DFT results

Compound, Space group, measured, Functional, Result
Al₆P₅N, P31m, -, PBEsol, density 2.500 g/cm³; mean distance to the nearest neighbour 2.172 Å; lattice constant a 6.453 Å; lattice constant c 6.093 Å; mean distance from N to its 4 nearest neighbours 1.947 Å; mean distance from P to its 4 nearest neighbours 2.363 Å
alpha-cristobalite SiO2, P41212, volume = 14.35 Å³/atom (diffraction), BKS (force field), volume 13.2 Å³/atom